DFT results

crystal & space group & case & measured & theory & remark & highest zone-center phonon [cm-1] \\
\hline
TiCu2Al & Fm-3m & at 16 GPa & - & DFT (PBEsol) & without LO-TO splitting & 343 \\
L10 NiZn & - & - & - & DFT (PBEsol) & without LO-TO splitting & 267 \\
epsilon-titanium dihydride & - & +3.38% shear, axes [001] and [110] & - & DFT (PBEsol) & without LO-TO splitting & 1371 \\
Li2CuSb & F-43m & -2% uniaxial strain along [111] & - & DFT (PBEsol) & without LO-TO splitting & 391 \\
lanthanum copper sulfide (LaCuS$_{2}$) & R$\bar{3}$m & - & - & DFT (PBEsol) & without LO-TO splitting & 423 \\
TaP & I41md & - & highest zone-centre phonon = 411 cm⁻¹ (single crystal, Raman at room temperature) & DFT (PBE) & without LO-TO splitting & 401 \\
fluorite-type lanthanum dihydride & Fm$\bar{3}$m & biaxially strained by +1% in the (001) plane & - & DFT (r2SCAN) & without LO-TO splitting & 953 \\
HfS$_{2}$ (hafnium disulphide) & P2$_{1}$/c & - & HfS2 (1T, P-3m1): highest zone-centre phonon = 337.4 cm⁻¹ (single crystal, 300 K, Raman scattering) & PET-OMAD-S (machine-learned potential) & without LO-TO splitting & 391 \\